Computed values

With DFT-PBE, we obtain for GaVC2 (R3m) a D_calc of 4.918 g/cm3, an average nearest-neighbor distance of 1.916 Å, an a-axis lattice constant of 3.296 Å, a c lattice constant of 15.58 Å and an avg. NN distance at the Ga site (4 neighbors) of 2.042 Å.

With DFT-PBE, we obtain for monoclinic BiO₁₀TaV₂ (Pm) a D_calc of 5.506 g/cm3, an average nearest-neighbor distance of 1.836 Å, an a-axis lattice constant of 3.999 Å, a b of 3.835 Å, a c lattice constant of 12.82 Å and an angle between the a and c axes of the conventional cell of 90.22 deg.

With DFT-PBE, we obtain for CoMnNi (P3m1) (remark: doubtful: it includes the strain energy of another functional's geometry) an enthalpy of formation of 0.11 eV atom⁻¹.

Calculations on Janus SSeSn (P3m1) with GW (G0W0 from PBE) yield a computed band gap of 1.18 eV. Experimentally, SSeSn (alloy, P-3m1) has a band gap of 1.59 eV (nanostructure, diffuse reflectance).

With LAK, we obtain for Fe3Co (Pm-3m) (on the lattice of Fe3Pt) a computed band gap of 0.00 eV.

Calculations on Cd2SeTe (P-4m2) with MACE-MPA-0+D3(BJ) (machine-learned potential) yield an enthalpy of formation of -0.45 eV atom⁻¹.

With DFT-PBEsol, we obtain for wurtzite CdSe a volume per atom of 28.3 Å³ per atom. Experimentally, CdSe (P63mc) has a volume of 28.05 Å³/atom (diffraction).

Calculations on tetragonal Al₂LaLuO₆ (I-42m) (at 3 GPa) with PBE+D3(BJ) yield a directionally averaged hole effective mass (harmonic mean) of 1.094 m_0.

With DFT-PBEsol, we obtain for HfNb4C2N3 (R3m) an enthalpy of formation of -1.13 eV atom⁻¹.

Calculations on Al2Ga2PAs3 (R3m) with GFN1-xTB (tight binding) yield a volume per atom of 22.5 Å³ per atom.

With rev-vdW-DF2, we obtain for trigonal PdTe₂ (P-3m1) a DOS within ~0.2 eV of EF of 0.498 states/eV per atom, a ⟨vF⟩ of 6.496 10⁵ m/s, a polarization-averaged intraband plasma energy of 5.567 eV, a basal-plane Drude plasma energy ħω_p of 5.769 eV, a c-axis Drude plasma frequency of 5.139 eV and a direction-averaged resistivity scaling figure of merit (ρ0λ) of 13.17 10⁻¹⁶ Ω m². As measured, it has a plasma energy of 4.5 eV (in the basal plane, 10 K, infrared reflectivity).

Calculations on orthorhombic ordered Mg₀.₇₅Zn₀.₂₅O (Pmmm) with GW (G0W0 from PBE) yield a computed minimum direct band gap of 5.711 eV.